We ran GGA-PBE on FeLi3 (Pm-3m) and found that its mean atomic volume is 15.3 Å³ per atom.

We ran RPBE on smithsonite (zinc carbonate) and found that its mean atomic volume is 10.2 Å³ per atom. Experiment gives it a volume of 9.39 Å³/atom (diffraction).

We ran MACE-MPA-0 (machine-learned potential) on AgGaSn (I4mm) and found that its mean atomic volume is 21.6 Å³ per atom.

When AsClCu2 (P3m1) (+2% biaxial strain in the (0001) plane) is calculated with GGA-PBEsol, the mean atomic volume is 17.0 Å³ per atom.

We ran PET-OMAD-S (machine-learned potential) on Cl6CuInRb2 (Fm-3m) (-1.2% biaxial strain in the (001) plane) and found that its mean atomic volume is 24.7 Å³ per atom.

We ran MACE-MPA-0 (machine-learned potential) on ordered Ta0.5Nb0.5 (Pm-3m) and found that its mean atomic volume is 18.3 Å³ per atom.

When HfZr5N6 (Cm) (-1.6% biaxial strain in the (001) plane) is calculated with PET-MAD-S 1.6 (machine-learned potential), the mean atomic volume is 11.7 Å³ per atom.

When In3Sn (Cmmm) (+0.75% biaxial strain in the (010) plane) is calculated with PET-OMAD-S (machine-learned potential) (remark: doubtful: it relaxed to a cell whose proportions differ from the given one's by over 8%), the mean atomic volume is 25.8 Å³ per atom.

We ran PET-MAD-S 1.6 (machine-learned potential) on Sr2MgWO6 (I4/m) (at 10 GPa) and found that its mean atomic volume is 11.6 Å³ per atom.

We ran r²SCAN on Ti4V3N7 (C2/m) and found that its mean atomic volume is 9.2 Å³ per atom.

When Ba2O6PaY (Fm-3m) (at 2.5 GPa) is calculated with GGA-PBEsol, the mean atomic volume is 16.4 Å³ per atom.

When NiPt (P2) (-0.8% uniaxial strain along [001]) is calculated with GGA-PBE, the mean atomic volume is 13.4 Å³ per atom.

When Mo (Im-3m) (at 20 GPa) is calculated with GGA-PBE, the mean atomic volume is 14.7 Å³ per atom. In the lab, Mo (Im-3m) at ambient pressure shows a volume of 15.57 Å³/atom (diffraction).

We ran SevenNet-0 (machine-learned potential) on O4TiV (C2/c) and found that its mean atomic volume is 10.6 Å³ per atom.

We ran GGA-PBE on ordered Ga0.75Al0.25Sb0.75As0.25 (Amm2) (+1.2% biaxial strain in the (001) plane) and found that its mean atomic volume is 28.7 Å³ per atom.

We ran GFN1-xTB (tight binding) on Sn5Si7 (Cm) and found that its mean atomic volume is 26.0 Å³ per atom.

When CN3Ti4 (Cmmm) (+1.2% uniaxial strain along [001]) is calculated with GFN1-xTB (tight binding), the mean atomic volume is 9.4 Å³ per atom.

We ran PET-OMat-S (machine-learned potential) on cubic perovskite potassium nickel trifluoride (Pm-3m) and found that its mean atomic volume is 13.5 Å³ per atom.

When CuTaO3 (R-3c) is calculated with GGA-PBEsol, the mean atomic volume is 10.9 Å³ per atom.

We ran GGA-PBE on hexagonal tungsten disilicide and found that its mean atomic volume is 13.7 Å³ per atom. Measurements on WSi2 (I4/mmm) find a volume of 13.48 Å³/atom (diffraction).

When CTlZr2 (P6_3/mmc) is calculated with PW91, the mean atomic volume is 18.8 Å³ per atom.

When ordered Hf0.25Zr0.25Ti0.5N (Pmmm) (+1.6% biaxial strain in the (010) plane) is calculated with MACE-MPA-0 (machine-learned potential), the mean atomic volume is 11.2 Å³ per atom.

When ordered Ga0.8Al0.2Sb0.2As0.8 (R3m) is calculated with GFN1-xTB (tight binding), the mean atomic volume is 24.5 Å³ per atom.

We ran PET-OMAD-S (machine-learned potential) on CGe3 (P2_1/m) and found that its mean atomic volume is 17.2 Å³ per atom.